First-principles data

Experiment gives MgSe (zinc blende, F-43m) at ambient pressure a band gap of 4.05 eV (300 K). When rock-salt MgSe (Fm-3m) (at 4.5 GPa) is calculated with WC, the calculated band-gap energy is 1.9 eV.
When GaAl₃N₂Bi₂ (Cmm2) is calculated with HISS, the calculated band-gap energy is 0.0 eV.
We ran mBJ on Cu₂GeS₂Te (Imm2) (-2% uniaxial strain along [010]) and found that its calculated band-gap energy is 0.5 eV.
When HgNa₂Se₂ (I4/mmm) (-1.6% biaxial strain in the (001) plane) is calculated with HSE06, the calculated band-gap energy is 1.9 eV.
We ran PBEsol on CaO₂ (calcium peroxide) (C2/c) (+3% uniaxial strain along [010], other dimensions held) and found that its calculated band-gap energy is 3.1 eV.
We ran HSE06 on Rb2SnH6 (P-3m1) and found that its calculated band-gap energy is 2.1 eV.
We ran HSEsol on Pb₃Sn₂GeTe₆ (P1) and found that its calculated band-gap energy is 0.7 eV.
When MgB (R-3m) is calculated with r2SCAN+rVV10, the calculated band-gap energy is 0.0 eV.
When Li₂NaO₉ (Imm2) is calculated with PBEsol, the calculated band-gap energy is 0.0 eV.
When V₃HfC₂N₂ (P3m1) is calculated with PBEsol, the calculated band-gap energy is 0.0 eV.
We ran BEEF-vdW on SeO₂ (selenium dioxide) (P2₁2₁2₁) (remark: doubtful: it relaxed to a cell whose proportions differ from the given one's by over 8%) and found that its calculated band-gap energy is 3.3 eV.
We ran LDA on LiBa2AgP2 (P-6m2) (on the lattice of LiBa2AgAs2) and found that its calculated band-gap energy is 0.5 eV.
When Sn₄Cd₂Se₅Te (P3m1) (on the lattice of Pb2Sn4Se5Te) is calculated with HSE06, the calculated band-gap energy is 0.7 eV.
When ZrNb2N3 (P-6m2) is calculated with GAM, the calculated band-gap energy is 0.0 eV.
We ran HSE06 on IrRu (P3m1) and found that its calculated band-gap energy is 0.0 eV.
We ran rVV10 on In₃AsSb₂ (P3m1) (on the lattice of In3PSb2) and found that its calculated band-gap energy is 0.0 eV.
When Au₃Cs₃P₂ (R-3m) is calculated with SCAN0, the calculated band-gap energy is 2.6 eV.
In the lab, Sr (Fm-3m) shows a band gap of 0 eV (a metal, no gap). When body-centered cubic strontium is calculated with LDA, the calculated band-gap energy is 0.0 eV.
When Sn₂NaCsCl₆ (R3) is calculated with HSE06, the calculated band-gap energy is 3.9 eV.
We ran DD-r2SCANH on H₃BOF₄ (P-1) (at 3 GPa) and found that its calculated band-gap energy is 14.9 eV.
We ran HSE06 on BaB₂HfO₆ (R-3c) and found that its calculated band-gap energy is 6.5 eV.
We ran mTASK on Sn₃Pt₄Ti₄Si (Pmm2) and found that its calculated band-gap energy is 1.2 eV.
We ran PBEsol on SnCo₃CaGe (P-6m2) and found that its calculated band-gap energy is 0.0 eV.
We ran LC-ωPBE on PdRbCsCl₄ (Pmmm) and found that its calculated band-gap energy is 8.9 eV.
When Al₈Ag₂RhTi (P422) is calculated with HSE06, the calculated band-gap energy is 0.0 eV.
Experimentally, unstrained BaZrO3 (Pm-3m) has a band gap of 4.93 eV (powder, diffuse reflectance). When cubic barium zirconate (Pm-3m) (+1% uniaxial strain along [001]) is calculated with TASK, the calculated band-gap energy is 4.4 eV.
We ran HSE06 on K4CdBi2 (R-3m) and found that its calculated band-gap energy is 0.9 eV.
When Al₃Ru₂ (I4/mmm) (-3% biaxial strain in the (110) plane) is calculated with HSE06, the calculated band-gap energy is 0.0 eV.
We ran TPSS on PdB (I4/mmm) and found that its calculated band-gap energy is 0.0 eV.
When ZrVAg (P4/nmm) (at 2.5 GPa) is calculated with MS2, the calculated band-gap energy is 0.0 eV.
When GaBiO₃ (R3c) (on the lattice of BiAlO3) is calculated with mTASK, the calculated band-gap energy is 4.3 eV.
We ran r2SCAN on Ni₂HfMg (Fm-3m) and found that its calculated band-gap energy is 0.0 eV.